r2SCAN run on NbVMn in Amm2, No. 38 finished: atomic volume = 15 Å³ per atom
r2SCAN run on Ta4Ru2N in Fd-3m finished: atomic volume = 15 Å³ per atom
r2SCAN run on Y₈C₃O₂ in C2/m, No. 12 finished: atomic volume = 20 Å³ per atom
r2SCAN run on Ba₂LaRh in R3m, No. 160 finished: atomic volume = 44 Å³ per atom
r²SCAN+rVV10 run on Cs₂Na₂CeSe₄ in C2/m, No. 12 finished: atomic volume = 32 Å³ per atom
r²SCAN+U run on CuUF₆ in P1̄, No. 2 finished: atomic volume = 15 Å³ per atom
r2SCAN run on magnesium sulfate in I4₁/amd, No. 141 finished: atomic volume = 10 Å³ per atom; vs experiment: MgSO4 (Pnma): volume 11.39 Å³/atom (300 K, diffraction)
r2SCAN run on LaRhPtP in P4/nmm finished: atomic volume = 19 Å³ per atom
r²SCAN+rVV10 run on Tm2Te3 in Fddd finished: atomic volume = 33 Å³ per atom
r2SCAN run on NbPd₉In₂ in P4/mmm, No. 123 finished: atomic volume = 16 Å³ per atom
r2SCAN run on Sr₂NbWN₅ in Cmc2₁, No. 36 finished: atomic volume = 15 Å³ per atom
r2SCAN run on Y2Fe3Al9 in C2/c finished: atomic volume = 16 Å³ per atom
r²SCAN+rVV10 run on SrLaAsTe in R3m, No. 160 finished: atomic volume = 33 Å³ per atom
r2SCAN run on Zr₃Ru₄P₄ in Immm, No. 71 finished: atomic volume = 15 Å³ per atom
r²SCAN+rVV10 run on ordered LaAs₀.₈P₀.₂ in Immm, No. 71 finished: atomic volume = 29 Å³ per atom
r2SCAN run on Cm4Zr3TiO14 in R-3m finished: atomic volume = 13 Å³ per atom